Simulation summary

When InCuO2 (R-3m) is measured, the highest zone-centre phonon is 678 cm⁻¹ (3-layer polytype, powder, Raman). Within DFT (PBEsol), delafossite InCuO₂ (R3̄m, No. 166) (remark: without LO-TO splitting) is found to have a highest phonon wavenumber at q = 0 (without LO–TO splitting) of 656 1/cm.
Within HSE06 hybrid DFT, ordered In₀.₄Ga₀.₄Al₀.₂P (R3m, No. 160) is found to have a computed bandgap energy of 1.8 eV.